Calculated properties

alpha-Zn3V2O8, Co incorporated on the Zn sublattice (site 1 of 2), 1 out of 6 / PBEsol (remark: doubtful) / theoretical widest gap near the Fermi level: 0.580 eV [experiment: undoped Zn3V2O8 (Cmce): band gap = 2.96 eV (powder, UV-vis absorption edge with integrating sphere)]
ordered Hg0.25Zn0.75Te (P1, No. 1) / r²SCAN / theoretical widest gap near the Fermi level: 1.005 eV / theoretical gap between filled and empty levels: 1.005 eV